According to SevenNet-0 (machine-learned potential), MoN in P63/mmc has a modulus of rigidity (Hill average) of 118.5 GPa, an E_VRH of 319.0 GPa, an elastic stiffness constant C11 of 456.4 GPa, an elastic stiffness constant C12 of 285.5 GPa, an elastic stiffness constant C13 of 223.8 GPa and an elastic stiffness constant C33 of 769.8 GPa. Experiment gives MoN (P63mc) a shear modulus of 190 GPa (ultrasonic sound velocities).